We ran DFT-PBEsol on Fe2GaB2 (space group Cmmm) and found that its volume is 9.0 Å^3/atom. When NaScCuAgCl6 (space group R3) is calculated with DFT-PBEsol, the volume is 22.6 Å^3/atom. We ran hybrid DFT (HSE06) on La6Cu3Ni (space group Amm2) (+1% strain applied along the [010] axis) and found that its volume is 27.4 Å^3/atom. We ran SG4 on InGa2P3 (space group P3m1) (-1.6% biaxial strain parallel to (0001)) and found that its volume is 21.2 Å^3/atom. When SrCdS2O8 (space group R-3) is calculated with DFT (r2SCAN), the volume is 12.6 Å^3/atom. When PBiO5 (space group C2/c) is calculated with TM, the volume is 13.7 Å^3/atom. When post-perovskite magnesium metagermanate (space group Cmcm) (-1% biaxial strain parallel to (010)) is calculated with rMS-RPBEl, the volume is 9.2 Å^3/atom. In the lab, unstrained MgGeO3 (C2/c) shows a volume of 10.88 Å³/atom (293 K, diffraction). We ran SevenNet-0+D3(BJ) (machine-learned potential) on BaAl2SnO6 (space group P-3m1) and found that its volume is 13.0 Å^3/atom. We ran SevenNet-l3i5 (machine-learned potential) on TiSiC2 (space group R3m) (+1% biaxial strain parallel to (0001)) and found that its volume is 11.9 Å^3/atom. We ran optB88-vdW on Nb3TiRh2 (space group P4mm) and found that its volume is 16.7 Å^3/atom. We ran SevenNet-l3i5+D3(BJ) (machine-learned potential) on Ba2LuSbO6 (space group Fm-3m) and found that its volume is 14.7 Å^3/atom. When MgYCu3Ag (space group R3m) is calculated with DFT-PBEsol, the volume is 16.2 Å^3/atom.